Calculations on Hf2V3Mo2 [R-3m] with DFT (PBEsol) yield a bulk modulus of 179 GPa.

With DFT (PBEsol), we obtain for KBe4As3 [P4/mmm] a bulk modulus of 48 GPa.

Calculations on ε-FeSi [P213] with DFT (PBEsol) yield a bulk modulus of 240 GPa. In experiments on it, the bulk modulus is 168 GPa (B20 cubic, 300 K, high-pressure powder XRD).

With PET-MAD-S 1.6 (machine-learned potential), we obtain for MgZn2Te3 [Imm2] a bulk modulus of 42 GPa.

With DFT (PBEsol), we obtain for CdGe2 [R-3m] a bulk modulus of 55 GPa.

Calculations on ordered Sn0.5Ge0.5O2 [I41/amd] with r2SCAN meta-GGA yield a bulk modulus of 205 GPa.

Calculations on TiTaFeCo [F-43m] with EAM (force field) yield a bulk modulus of 162 GPa.

With MACE-MPA-0 (machine-learned potential), we obtain for FePt2Ni6 [C2/m] a bulk modulus of 216 GPa.

With DFT (PBEsol), we obtain for MgTaPd6 [P4/mmm] a bulk modulus of 183 GPa.

Calculations on CoPt [Pmma] (pressurized to 20 GPa) with EAM (force field) yield a bulk modulus of 306 GPa.

With DFT (PBEsol), we obtain for BiAsTe [Pnma] a bulk modulus of 36 GPa.

With PET-OMat-S (machine-learned potential), we obtain for Mg2GaN [R-3m] a bulk modulus of 62 GPa.

With MACE-MPA-0 (machine-learned potential), we obtain for CsBi2 [Fd-3m] (on the lattice of RbBi2) a bulk modulus of 36 GPa.

With HSE06 hybrid DFT, we obtain for YRh2GaSi [P4/nmm] a bulk modulus of 157 GPa.

With DFT (PBEsol), we obtain for GdPdSn [P-62m] (at the lattice parameters of GdPdAl) a bulk modulus of 152 GPa.

Calculations on Sc5Si4 [C2/m] with r2SCAN meta-GGA yield a bulk modulus of 97 GPa.